Computed values

1. L12 PuAl3, +1.5% biaxial strain in the (001) plane: r²SCAN volume 19.5 Å³/atom
2. rubidium fluoride (RbF5) (space group I4_1/amd): PET-MAD-S 1.6 (machine-learned potential) (remark: doubtful: it relaxed to a cell whose proportions differ from the given one's by over 8%) volume 17.6 Å³/atom
3. Y5Cu4Ga (space group P4/mmm): PET-MAD-S 1.6 (machine-learned potential) volume 21.1 Å³/atom
4. BaLiZnAl intermetallic (space group R3m): GAM volume 26.1 Å³/atom
5. Ni2AgAl5 intermetallic (space group Imm2): EAM (force field) (remark: doubtful: it relaxed to a cell whose proportions differ from the given one's by over 8%) volume 15.5 Å³/atom
6. Ba3Sr3Pb2SbGe3 (space group C2): HSE volume 34.9 Å³/atom
7. Ca2RuPdZn intermetallic (space group Imm2): GGA-PBEsol volume 20.1 Å³/atom
8. Co3RhAl4 intermetallic (space group Im-3m): r²SCAN volume 11.8 Å³/atom
9. Pb2SSe (space group I41/amd): GGA-PBEsol volume 27.1 Å³/atom
10. ZnHfN2 (space group P3m1): SCAN+rVV10 volume 11.8 Å³/atom
11. Hg3Zn4Te7 (space group R3m), -1.5% biaxial strain in the (0001) plane: GGA-PBEsol volume 30.1 Å³/atom
12. Hf2VS2Se4 (space group P-3m1): r2SCAN+D3(BJ) volume 22.7 Å³/atom
13. strontium zinc telluride (SrZn2Te3) (space group P-3m1): PET-OMat-S (machine-learned potential) volume 28.5 Å³/atom
14. tin gold chloride (SnAu2Cl8) (space group P-1): r2SCAN+D3(BJ) volume 25.2 Å³/atom
15. Al6C3N2 (space group R-3m), at 12 GPa: MACE-MPA-0 (machine-learned potential) volume 10.9 Å³/atom [experiment: Al6C3N2 (R-3m) at ambient pressure: volume = 11.08 Å³/atom (diffraction)]
16. Hf3Ga2 (space group P4/mbm): HSE volume 19.4 Å³/atom
17. Ag5Si (space group P-62m): GGA-PBEsol volume 16.2 Å³/atom
18. Sc2C3N6 (space group R-3c), at 10 GPa: GGA-PBEsol volume 11.7 Å³/atom
19. ordered Sn0.5Si3.5Ge3C (space group R3m), -1.6% biaxial strain in the (0001) plane: r²SCAN volume 18.7 Å³/atom
20. Fe6CN2 (space group P-31m), at 15 GPa: SevenNet-0 (machine-learned potential) volume 8.8 Å³/atom
21. Ag2AuAl intermetallic (space group P4/mmm): AM05 volume 16.3 Å³/atom
22. Fe5CoNi (space group Cm), -3% biaxial strain in the (100) plane: GGA-PBEsol volume 10.8 Å³/atom
23. C34H44 (space group P-1), at 1.5 GPa: HSE06+D3 volume 7.5 Å³/atom [experiment: C34H44 (P-1) at ambient pressure: volume = 8.63 Å³/atom (223 K, diffraction)]
24. K2CdTiO4 (space group I-4): MACE-MPA-0+D3(BJ) (machine-learned potential) volume 17.9 Å³/atom
25. zirconium niobium titanium germanide (Zr3NbTi2Ge4) (space group Amm2), +1.6% biaxial strain in the (100) plane: PET-MAD-S 1.6 (machine-learned potential) volume 18.2 Å³/atom
26. ordered Hg0.6Zn0.4S (space group R3m): PET-MAD-S 1.6 (machine-learned potential) volume 23.3 Å³/atom
27. AlB2-type CrB2, +2% biaxial strain in the (0001) plane: HSE (remark: doubtful) volume 8.2 Å³/atom [experiment: unstrained CrB2 (P6/mmm): volume = 7.82 Å³/atom (diffraction)]
28. Ga2TeS (space group P4/mmm): r²SCAN volume 21.7 Å³/atom
29. IrPdGe2Si2 (space group R-3m): MACE-MPA-0 (machine-learned potential) volume 17.0 Å³/atom
30. barium yttrium manganese phosphide (BaYMn4P4) (space group P4/mmm), at 6 GPa: HSE (remark: doubtful) volume 17.9 Å³/atom
31. RbKLu2P2O (space group I4mm): GGA-PBEsol volume 24.1 Å³/atom
32. rubidium calcium manganese telluride (Rb2CaMn2Te4) (space group C2/m): r²SCAN volume 35.3 Å³/atom